Computed values

1. BaB2O3F2 in P21: DD-r2SCANH with spin-orbit coupling calculated band gap E_g 11.13 eV
2. Os2Al3 in I4/mmm, no spin: DFT (r2SCAN) calculated band gap E_g 0.00 eV
3. Y3Mg3Ga2Si in P-6: DFT (r2SCAN) calculated band gap E_g 0.00 eV
4. BaHgO2 in R-3m: HSEsol calculated band gap E_g 3.89 eV
5. Li2SnS3 in C2/m: HSEsol calculated band gap E_g 2.37 eV; vs measured: Li2SnS3 (C2/c): band gap 2.38 eV
6. defect chalcopyrite CdAl2S4: hybrid DFT (HSE06) calculated band gap E_g 4.02 eV; vs measured: band gap 4.2 eV (tetragonal, approximate)
7. Lu2TiO5 in C2/c: hybrid DFT (HSE06) calculated band gap E_g 4.67 eV
8. Cs4SrMnTe4 in I222: DFT (PBE) calculated band gap E_g 1.83 eV
9. Cs2CoSiO4 in Cmc21: r2SCAN+U calculated band gap E_g 3.54 eV
10. Ti2O(PO4)2 in I4/m: DFT (r2SCAN) calculated band gap E_g 3.63 eV
11. cubic double perovskite Sr2ScTaO6: DFT (r2SCAN) calculated band gap E_g 3.73 eV
12. TiFeB4 in P6/mmm: DFT (r2SCAN) calculated band gap E_g 0.00 eV
13. AgBiSeBr2 in Pnma: HSE06+D3 calculated band gap E_g 2.02 eV
14. TlTeO3F3 in R3: hybrid DFT (HSE06) calculated band gap E_g 2.39 eV
15. Pr2O3 in R-3c: DFT (r2SCAN) (remark: 4f levels left out) calculated band gap E_g 4.20 eV; vs measured: Pr2O3 (P-3m1): band gap 3.9 eV (single crystal, optical absorption edge)
16. Li2Zn(CO3)2 in R-3: hybrid DFT (HSE06) calculated band gap E_g 5.74 eV
17. MgNbAu2 in Fm-3m: DFT (r2SCAN) calculated band gap E_g 0.00 eV
18. TaOI2 in C2/m: hybrid DFT (HSE06) calculated band gap E_g 1.68 eV
19. La4AsP3 in R-3m: r2SCANh calculated band gap E_g 0.36 eV
20. MnS2 in Pnnm: hybrid DFT (HSE06) calculated band gap E_g 0.97 eV; vs measured: MnS2 (Pa-3): band gap 2.0 eV (approximate value quoted from Zhou et al.)
21. vacancy-ordered double perovskite K2PdCl6 in Fm-3m: an optimally tuned hybrid with spin-orbit coupling calculated band gap E_g 3.28 eV
22. chalcopyrite AgGaTe2: r2SCAN+rVV10 calculated band gap E_g 0.78 eV; vs measured: band gap 1.32 eV
23. Pb2BrF3 in P-3m1: hybrid DFT (HSE06) calculated band gap E_g 5.02 eV
24. Cu2B2SeS3 in P2221: hybrid DFT (HSE06) calculated band gap E_g 2.68 eV